C4H8I4Sn (P-421c): calculated and measured properties

Volume: calculated: r2SCAN+D3(BJ)-ATM+SOC 18.85 Å³/atom; HSE06+D3(BJ) 18 Å³/atom; r2SCAN+D3(BJ)-ATM 18.83 Å³/atom; optPBE-vdW 19.6 Å³/atom; CHGNet 0.3.0+D3(BJ) (machine-learned potential) 18.06 Å³/atom; LDA 16.79 Å³/atom; rVV10 18.36 Å³/atom; HSE06+D3 19.62 Å³/atom; r2SCAN+D3(BJ) 18.66 Å³/atom | expt.: 19.25 Å³/atom (298 K, diffraction)
Lattice constant a: calculated: r2SCAN+D3(BJ) 9.316 Å; HSE06+D3 9.501 Å | expt.: 9.402 Å (298 K, diffraction)
Lattice constant c: calculated: HSE06+D3 7.392 Å; r2SCAN+D3(BJ) 7.31 Å | expt.: 7.405 Å (298 K, diffraction)